WC gives LiBeAs in P4/nmm (+3% biaxial strain parallel to (100), zero out-of-plane strain) a computed band gap of 0.8 eV.
r²SCAN+SOC gives Pt5In in P-62m ((0001) biaxial strain, ε = -0.8%) a computed band gap of 0.0 eV.
HSE06 predicts that In4BP5 in I-4m2 has a computed band gap of 0.9 eV.
HSE06 predicts that BaZnTe2O7 in Ama2 (pressure: 5 GPa) has a computed band gap of 3.8 eV.
HSE06 predicts that ZrVLi in P4/nmm (pressure: 2.5 GPa) has a computed band gap of 0.0 eV.
HSE06 gives CuAlSnTe4 in I-4 a computed band gap of 1.0 eV.
r²SCAN+D3(BJ)-ATM gives MgPd2Ag in Fm-3m a computed band gap of 0.0 eV.
HSE06+D3(BJ) predicts that AlGa5N3P3 in Cm has a computed band gap of 0.0 eV.
ωB97X gives GaAl2As2Sb in Imm2 (+3.6% biaxial strain in the (010) plane) a computed band gap of 5.3 eV.
HSE06 predicts that KBiSn2O6 in P4mm has a computed band gap of 2.9 eV.
PBEsol predicts that Mg3BN3 in P4/mmm (+2% strain along the [001] axis, no transverse cell relaxation) has a computed band gap of 0.3 eV.
HSE06 predicts that BeMg3Se2Te2 in Pmm2 has a computed band gap of 2.9 eV.
PBEsol+DMFT predicts that D022 VAl3 (under uniaxial strain of +1.6% in the [100] direction) has a computed band gap of 0.0 eV.
evGW0@PBEsol gives Al4Se3S3 in Cm a computed band gap of 2.5 eV.
optB88-vdW gives SnPt2S2Se4 in C2 a computed band gap of 0.5 eV.
HSE06 gives Ti3MoWAl in I4/mmm a computed band gap of 0.0 eV.
TM gives PtPdSi in F-43m a computed band gap of 0.0 eV.
r2SCAN gives WRuCoNi in Pmmm (+3% biaxial strain parallel to (001), zero out-of-plane strain) a computed band gap of 0.0 eV.
When Mg3CdTe4 (alloy, F-43m) is measured, the band gap is 2.8 eV (film). PBEsol+D3 predicts that Mg3CdTe4 in P-43m (pressure: 2 GPa) has a computed band gap of 1.9 eV.
When CaSnN2 (R-3m) is measured, the band gap is 2.3 eV (UV-vis diffuse reflectance). HSE06 gives CaSnN2 in I-42d a computed band gap of 2.4 eV.
r2SCAN gives In2TeMoO8 in Cmmm (remark: doubtful: the gap is so narrow that the bands may be crossed or inverted) a computed band gap of 0.1 eV.
r²SCAN+rVV10 predicts that Sn4SSeTe2 in Pm has a computed band gap of 0.5 eV.
HSE06+D3(BJ) gives La2Te2S in R-3m a computed band gap of 1.3 eV.
HSE06 gives Al3Rh3Ni2PdZn3 in Imm2 a computed band gap of 0.0 eV.